DFT results

Formula, Space group, System, Theory, Theoretical band gap [eV], lab value
LiBiO₂, "P4mm, #99", "(100) plane strained biaxially by +4.5%, remaining dimensions unchanged", GW (G0W0 from PBE), 2.07, -
ordered In₀.₅GaAl₀.₅O₃, "Cm, #8", -1% [001] uniaxial strain, DFT (PBE), 2.06, -
ScF3, Pm-3m, -, PBE0, 9.65, -
GeSi₂P₄, "P2₁/m, #11", (100) in-plane biaxial strain of -2.4%, DFT (PBE), 0.00, -
ZrSiC₂, "P3m1, #156", -, r2SCAN meta-GGA, 0.20, -
hexagonal diamond Si, P63/mmc, -, rev-vdW-DF2, 0.44, "band gap 1.2 eV (4-layer polytype, optical transmission)"
ordered GaSe₀.₇₅S₀.₂₅, "P3m1, #156", -, GW (G0W0 from PBE), 1.84, -
2H-SnS₂, "P3̄m1, #164", -, r2SCAN meta-GGA, 1.54, "band gap 2.14 eV (300 K, optical absorption)"
brookite TiO₂, -, (001) in-plane biaxial strain of +2.4%, HSE06 hybrid DFT, 3.72, "unstrained TiO2 (brookite, Pbca): band gap 3.2 eV"
ordered Ge₀.₅Sn₀.₅Te₂, -, 2D sheet, DFT (PBE), 0.00, -
PbMgS₂, "R3m, #160", at a pressure of 6 GPa, DFT-LDA, 0.83, -
NaHS, "P2₁/m, #11", "+1.8% shear, axes [001] and [010]", HSE06 hybrid DFT, 4.45, -
Ni2GeO4, Fd-3m, -0.75% biaxial strain in the (001) plane, PBEsol0, 4.39, -
NaBaZrBiO₆, "F4̄3m, #216", -, vdW-DF-C09, 1.25, -
CsSn₂AsBr₂, "P6̄m2, #187", -, r2SCAN meta-GGA, 0.00, -
CuAu-I Al₀.₅In₀.₅As, -, "uniaxial ε_[110] = +1.6%, ε⊥ = 0", GLLB-SC, 1.35, -